{"formula": "NdVO4", "sg": "I41/amd", "xc": "optB86b-vdW", "formation energy [eV per atom]": -3.16}
{"formula": "rutile SnO2", "sg": "P42/mnm", "case": "on the r2SCAN structure", "xc": "RPA", "cohesive energy (Ec) [eV per atom]": 4.68, "expt.": "cohesive energy 4.77 eV per atom (tetragonal, atomization enthalpy at 298 K, thermochemical cycle)"}
{"formula": "barium titanium germanate", "sg": "No. 35", "xc": "PBE0", "formation energy [eV per atom]": -2.59}
{"formula": "Sr2YNbO6", "sg": "P21/c", "xc": "PBE+D3", "remark": "of the electrons alone, at long wavelengths", "RI": 2.14, "optical anisotropy Δn": 0.0124}
{"formula": "europium diselenide", "sg": "No. 140", "xc": "GGA-PBE", "total magnetic moment per atom [μB/atom]": 2.32, "expt.": "saturation moment per atom 2.333 μB (tetragonal, single crystal, in a saturating field, 2 K, isothermal magnetisation)"}
{"formula": "rutile zinc difluoride", "sg": "No. 136", "xc": "GGA-PBEsol", "average volume per atom [A^3/atom]": 11.6, "expt.": "volume 11.55 Å³/atom (diffraction)"}
{"formula": "chalcopyrite copper indium disulfide", "xc": "r2SCANh", "calculated energy gap [eV]": 1.09, "expt.": "band gap 1.5 eV (chalcopyrite)"}
{"formula": "corundum-type chromic oxide", "case": "geometry: r2SCAN+U", "xc": "PBEsol with ACBN0's U's", "calculated energy gap [eV]": 2.48, "expt.": "band gap 3.5 eV (eskolaite)"}
{"formula": "orthorhombic barium dibromide", "case": "geometry from r2SCAN plus rVV10 nonlocal correlation", "xc": "G0W0@r2SCAN", "calculated minimum direct band gap [eV]": 6.78}
{"formula": "double perovskite cesium sodium iron chloride", "sg": "No. 225", "xc": "rVV10", "calculated minimum direct band gap [eV]": 0.72, "expt.": "optical gap 2.48 eV (at 90 K, by optical absorption, on a single crystal)"}
{"formula": "spinel Mn ferrite", "sg": "No. 227", "xc": "PBE0", "high-frequency relative permittivity": 5.24}
{"formula": "Pd2HfGa", "sg": "No. 225", "xc": "r2SCAN+D3", "formation energy [eV per atom]": -0.76}